DFT results

At the revPBE level, PbTiO3 (space group P4/mbm, No. 127) (remark: doubtful: it includes the strain energy of another functional's geometry) shows an E − E(Pm-3m) of 0.04 meV/atom.
At the SevenNet-l3i5 (machine-learned potential) level, SrZrO3 (space group P4/mbm, No. 127) shows an E − E(Pm-3m) of -35.49 meV/atom.
At the PBEsol level, PbHfO3 (space group P4mm) shows an E − E(Pm-3m) of -23.72 meV/atom.
At the PBEsol+D3(BJ) level, SrSnO3 (space group Imma, No. 74) shows an E − E(Pm-3m) of -46.74 meV/atom.
At the r2SCAN level, Bi (space group P63/mmc) (remark: doubtful: it includes the strain energy of another functional's geometry) shows an E − E(Pm-3m) of 174.3 meV/atom.
At the PBEsol level, SrTiO3 (space group P4mm, No. 99) shows an E − E(Pm-3m) of -0.09 meV/atom.
According to r2SCAN, LiNbO3 (space group Pna2_1, No. 33) (remark: doubtful: it includes the strain energy of another functional's geometry) has an E − E(Pm-3m) of -165.2 meV/atom.
At the PBEsol level, PbZrO3 (space group P4mm, No. 99) (remark: doubtful: it includes the strain energy of another functional's geometry) shows an E − E(Pm-3m) of -37.92 meV/atom.
At the AM05 level, YAlO3 (space group R-3c, No. 167) (remark: doubtful: it includes the strain energy of another functional's geometry) shows an E − E(Pm-3m) of -103.9 meV/atom.
At the PET-OMAD-S (machine-learned potential) level, bcc Sn (space group Im-3m) (remark: doubtful: it includes the strain energy of another functional's geometry) shows an E − E(Pm-3m) of -15.48 meV/atom.
According to PBEsol, yellow-phase CsPbI3 (remark: doubtful) has an E − E(Pm-3m) of -52.70 meV/atom.
At the MACE-MPA-0+D3(BJ) (machine-learned potential) level, orthorhombic BaTiO3 shows an E − E(Pm-3m) of -6.14 meV/atom.
Experimentally, BaZrO3 (Pm-3m) has a Poisson's ratio of 0.31 and a Debye temperature of 544 K (from elastic constants, ultrasonic pulse echo). At the PBE level, cubic BaZrO3 (space group Pm-3m, No. 221) (initial symmetry P4mm) shows an E − E(Pm-3m) of 0.06 meV/atom, a Poisson's ratio (Hill) of 0.245, a longitudinal acoustic velocity (polycrystalline average) of 6.704 km/s, a polycrystalline transverse sound velocity of 3.897 km/s and a Debye characteristic temperature from elastic data of 518.9 K.
According to PBE, alpha-WO3 (space group P4/nmm, No. 129) has an E − E(Pm-3m) of -23.49 meV/atom.
According to SCAN, rock-salt RbF (space group Fm-3m) has an E − E(Pm-3m) of -47.55 meV/atom.
At the LAK level, hcp Si (space group P6_3/mmc, No. 194) (remark: doubtful: it includes the strain energy of another functional's geometry) shows an E − E(Pm-3m) of 215.6 meV/atom.